First-principles data

NaRu2P2 (#139) by r2SCAN → theoretical density 6.15 g cm⁻³, cohesive energy per atom 4.79 eV atom⁻¹, density of states at the Fermi level 0.474 per eV per atom
NaCaScF6 (P3) by r2SCAN → magnetic moment 0.00 μ_B/atom
V5Ge3 (#140), no spin by r2SCAN → E_f -0.41 eV atom⁻¹ [experimental value: V5Ge3 (tetragonal, I4/mcm): formation enthalpy = -331.8 kJ/mol, or -0.4299 eV/atom (298 K)]
Ru2B3 (#194) by PBE → shear modulus μ 179 GPa, E 448 GPa
GdTa5Os4 (#83) by r2SCAN → maximum local magnetic moment 7.03 μ_B, magnetization 0.00 T, absolute spin polarisation at the Fermi level 0.0 %, energy of the lowest non-ferromagnetic order relative to the ferromagnetic state -1 meV per magnetic atom
CsRbPa2Se6 (Amm2) by HSE06 → theoretical band gap Eg 2.02 eV
hexagonal lanthana (#164) by r2SCAN+U → E_f -3.77 eV atom⁻¹ [experimental value: formation enthalpy = -1793 kJ/mol (A-type (hexagonal), 298.15 K, combustion calorimetry)]
Li4Fe5(PO4)6 (#2) by r2SCAN → volume per atom 11.3 Å³ per atom
CrMoF6 (#148) by PBE → theoretical density 3.89 g cm⁻³, energy relative to competing phases 1 meV atom⁻¹, cohesive energy per atom 4.62 eV atom⁻¹
CoFe5O8 (C2/m) by r2SCAN+U → maximum local magnetic moment 3.95 μ_B, magnetization 0.55 T, energy of the lowest non-ferromagnetic order relative to the ferromagnetic state -198 meV per magnetic atom
lithium metagermanate (#44) by r2SCAN → magnetic moment 0.00 μ_B/atom
Ti5Mo5Ge2B4 (#8) by PBEsol, Reuss's bound at 300 K → PBEsol Reuss bulk modulus KR at 300 K 212 GPa
lead metaniobate (#38) by r2SCAN → volume per atom 14.1 Å³ per atom [experimental value: PbNb2O6 (R3m): volume = 13.62 Å³/atom (diffraction)]
Rb2LiTaO4 (Cmc21) by HSE06 → theoretical band gap Eg 5.46 eV
Li4Cr5O10 (#166) by r2SCAN → E_f -2.35 eV atom⁻¹
GdPd6Pt (#225) by r2SCAN → theoretical density 12.82 g cm⁻³, energy relative to competing phases 5 meV atom⁻¹, cohesive energy per atom 4.75 eV atom⁻¹, density of states at the Fermi level 0.98 per eV per atom
Mn5Rh4Te5 (I-4) by r2SCAN → theoretical density 7.80 g cm⁻³, cohesive energy per atom 3.96 eV atom⁻¹, density of states at the Fermi level 0.33 per eV per atom
BaNiO2 (#63) by PBE+U → magnetic moment 0.00 μ_B/atom
BaZnS2 (P3121) by a fit to the RPA's screening (on r2SCAN's bands) → range-separation parameter μ 1.23 Å⁻¹
CePtAl (#62) by r2SCAN → E_f -1.11 eV atom⁻¹
Au3Mo3Se7I7 (R3) by r2SCAN → theoretical density 4.68 g cm⁻³, cohesive energy per atom 3.01 eV atom⁻¹
KCuMnF6 (#49), element: Mn by PBEsol+U+V (U and V by linear response) → maximum local magnetic moment (PBEsol+U+V) 3.21 μ_B
Fe2O(AsO4) (#15), transition: Néel by r2SCAN+U fit to orders, Monte Carlo → Néel temperature TN from a fit to the energies of magnetic orderings 271 K
LiCaN (#62) by r2SCAN+rVV10 → theoretical minimum direct band gap 2.90 eV